First-principles data

PET-OMat-S (machine-learned potential) gives orthorhombic SnGe3SSe3 [No. 25] (uniaxial strain ∥ [001]: -1.5%) an average volume per atom of 24.0 Å³/atom.

DFT-LDA gives orthorhombic CaCl2 [Pnnm] an average volume per atom of 25.5 Å³/atom. In experiments on CaCl2 (Pnnm), the volume is 28.09 Å³/atom (diffraction).

CHGNet 0.3.0 (machine-learned potential) predicts that cubic BaSrTi2O6 [No. 225] (uniaxial strain ∥ [111]: +3%) has an average volume per atom of 12.9 Å³/atom.

DFT (PBE) predicts that low-cristobalite AlPO4 has an average volume per atom of 15.7 Å³/atom. In experiments on AlPO4 (P3121), the volume is 12.86 Å³/atom (diffraction).

DFT (PBEsol) gives HfMo [Pm-3m] an average volume per atom of 17.7 Å³/atom.

DFT (PBEsol) gives Cu2ZnSnSe4 [I-42m] (at 6 GPa) an average volume per atom of 21.1 Å³/atom. Experimentally, Cu2ZnSnSe4 (I-42m) at ambient pressure has a volume of 22.93 Å³/atom (diffraction).

PBE+D3(BJ) predicts that monoclinic WMo2S6 [No. 8] (+1.5% (001) biaxial strain) has an average volume per atom of 17.6 Å³/atom.

r2SCAN+D4 gives orthorhombic InGaAl4As6 [No. 21] (+2.4% (001) biaxial strain) an average volume per atom of 24.0 Å³/atom.

PET-OMat-S (machine-learned potential) predicts that orthorhombic Ca2OF2 [No. 65] (pressurized to 4.5 GPa) has an average volume per atom of 14.0 Å³/atom.

PET-OMAD-S (machine-learned potential) predicts that Sc4In3N7 [R-3m] (R-3m order with 43% unlike pairs) has an average volume per atom of 11.7 Å³/atom.

PBE+U predicts that cubic Mg16GdGa12 [No. 217] has an average volume per atom of 20.1 Å³/atom.

vdW-DF gives trigonal TiSn2S3Se3 [No. 156] (-2.4% (0001) biaxial strain) an average volume per atom of 25.3 Å³/atom.

PET-OMat-S+D3(BJ) (machine-learned potential) gives tetragonal BaAg2GeS4 [No. 121] (+2% (001) biaxial strain) an average volume per atom of 23.5 Å³/atom. When unstrained BaAg2GeS4 (I-42m) is measured, the volume is 23.36 Å³/atom (diffraction).

DFT (PBE) gives cubic Sr2NbAuO6 [No. 225] an average volume per atom of 14.1 Å³/atom.

DFT (PBEsol) gives monoclinic Si5C3 [No. 8] (-1.6% (001) biaxial strain) an average volume per atom of 12.3 Å³/atom.

BLYP predicts that tetragonal HgBa2CuO4 [No. 123] (+1.5% (001) biaxial strain) has an average volume per atom of 20.1 Å³/atom.

PET-MAD-S 1.6 (machine-learned potential) predicts that monoclinic Li4GeCO6 [No. 5] (pressurized to 16 GPa) has an average volume per atom of 8.2 Å³/atom.

DFT (PBEsol) predicts that tetragonal HfTiNbN3 [No. 107] (uniaxial strain ∥ [110]: -0.5%) has an average volume per atom of 10.5 Å³/atom.

EAM (force field) gives AlCu [P4/mmm] an average volume per atom of 14.4 Å³/atom. Experiment gives AlCu (C2/m) a volume of 14.03 Å³/atom (diffraction).

PET-MAD-S 1.6 (machine-learned potential) predicts that cubic PdSe2 has an average volume per atom of 20.5 Å³/atom. Experimentally, PdSe2 (Pbca) has a volume of 21.20 Å³/atom (diffraction).

PBE+D3(BJ) predicts that hexagonal CoNbS4 [No. 187] has an average volume per atom of 17.1 Å³/atom.

DFT (PBEsol) gives Ti2CSn MAX phase [No. 194] an average volume per atom of 14.5 Å³/atom.

SevenNet-0 (machine-learned potential) predicts that tetragonal Sr2TiRuO6 [No. 87] (+2.4% (001) biaxial strain) has an average volume per atom of 12.7 Å³/atom.

rigid-ion Morse (force field) predicts that γ-Mg2GeO4 has an average volume per atom of 10.4 Å³/atom. In the lab, it shows a volume of 10.01 Å³/atom (diffraction).

PET-MAD-S 1.6 (machine-learned potential) predicts that cubic K2SnBr6 [No. 225] (-1.5% (110) biaxial strain) has an average volume per atom of 32.5 Å³/atom.

DFT (PBE) predicts that monoclinic Na2InCrO4 [No. 12] (-1.5% (001) biaxial strain) has an average volume per atom of 11.5 Å³/atom.

DFT (r2SCAN) predicts that hexagonal LuYO3 [No. 194] has an average volume per atom of 14.9 Å³/atom.

DFT (PBE) predicts that monoclinic PtPdTe2Se2 [No. 6] (pressurized to 1.5 GPa) has an average volume per atom of 22.4 Å³/atom.

DFT (PBEsol) predicts that tetragonal AgIn3 [No. 139] has an average volume per atom of 22.4 Å³/atom.

SevenNet-0 (machine-learned potential) predicts that perovskite CsCdF3 (-2% (001) biaxial strain) has an average volume per atom of 18.6 Å³/atom.

DFT (PBEsol) predicts that TiC [P63mc] has an average volume per atom of 11.5 Å³/atom. As measured, TiC (Fm-3m) has a volume of 10.13 Å³/atom (diffraction).

DFT (PBEsol) gives rhombohedral In4AlP2Sb3 [No. 160] (+2.25% (0001) biaxial strain) an average volume per atom of 30.6 Å³/atom.